{"compound": "WTiO4", "space_group": "I4_1md", "method": "r2SCAN", "volume [Å³/atom]": 11}
{"compound": "Mg3CoAu2", "space_group": "P4/mmm", "method": "r2SCAN", "volume [Å³/atom]": 16}
{"compound": "Ta4MoRuC2N4", "space_group": "Cm", "system": "+0.5% biaxial strain in the (001) plane", "method": "AM05", "volume [Å³/atom]": 11}
{"compound": "HfWN", "space_group": "P4/nmm", "method": "HSE06", "volume [Å³/atom]": 13}
{"compound": "C7H5NO5", "space_group": "P-1", "system": "+1.5% biaxial strain in the (001) plane", "method": "PET-OMat-S+D3(BJ) (machine-learned potential)", "volume [Å³/atom]": 10, "lab value": "unstrained C7H5NO5 (P-1): volume = 9.91 Å³/atom (120 K, diffraction)"}
{"compound": "SrNb2Se6", "space_group": "P-31m", "method": "SevenNet-l3i5+D3(BJ) (machine-learned potential)", "volume [Å³/atom]": 26}
{"compound": "D019 WIr3", "space_group": "P63/mmc", "method": "HISS", "volume [Å³/atom]": 14, "lab value": "volume = 14.35 Å³/atom (diffraction)"}
{"compound": "wurtzite HgTe", "space_group": "P63mc", "method": "PBEsol", "volume [Å³/atom]": 35, "lab value": "HgTe (F-43m): volume = 33.85 Å³/atom (diffraction)"}